DFT results

According to PBEsol, TiO2 (anatase, 8 f.u.) with 2 of the Ti sites occupied by Sr and 2 of the O sites vacant (lowest arrangement found, stress-free, space group P-1, the ideal anatase cell's axes a ≤ b) (remark: not checked against measurements; the anatase cell is probably only metastable; the anatase cell is partly reconstructed) has a lattice parameter a of 3.720 Å, a unit-cell dimension b of 4.002 Å, a cell parameter along the c axis of 10.785 Å, a V per formula unit of 39.93 Å³ and a largest cell-angle deviation Δθ_max from 90° of 4.2 degrees. According to RPBE, L12 ScGa3 [Pm-3m] has a lattice parameter a of 4.168 Å. In experiments on it, a = 4.092 Å (cubic AuCu3-type, powder X-ray diffraction). According to RPBE, epsilon-Cu3Sn [No. 59] (with the a axis shorter than b) has a lattice parameter a of 4.3788 Å, a unit cell dimension b of 5.6007 Å and a unit-cell edge length c of 4.9321 Å. As measured, it has a = 4.32, b = 5.49, c = 4.74 Å (diffraction, on the paper's own axes). According to PBEsol, rs-GaN with 16.7 cation% Lu (stress-free, one quasi-random Ga40Lu8N48 cell) (remark: not checked against measurements) has a lattice parameter a of 4.325 Å. At the LDA level, Pca2₁ HfO2 with 6.25% Mg on cation sites, compensated by vacancies on 3.12% of O sites ((111) film at 0% biaxial strain, one quasi-random Hf30Mg2O62 cell) (remark: not checked against measurements) shows a lattice parameter a of 5.166 Å, a cell length b of 4.986 Å and a unit-cell edge c of 5.001 Å. According to r2SCAN, (Mg, O)-codoped rock-salt AlN with 2.08% of the cations replaced by Mg and 2.08% of the anions by O (stress-free, one quasi-random Al47MgN47O cell) (remark: not checked against measurements) has a lattice parameter a of 4.043 Å. According to r²SCAN+rVV10, wurtzite AlN with Gd on 8.33% of the cation sites ((0001) film at +3% biaxial strain, one quasi-random Al44Gd4N48 cell) (remark: not checked against measurements) has a lattice parameter a of 3.264 Å and a unit-cell edge c of 4.927 Å. According to r²SCAN+rVV10, wurtzite AlN co-doped with Mg (25% of cation sites) and W (8.33% of cation sites) (stress-free, one quasi-random Al32Mg12W4N48 cell) (remark: not checked against measurements) has a lattice parameter a of 3.205 Å and a unit-cell edge c of 5.040 Å.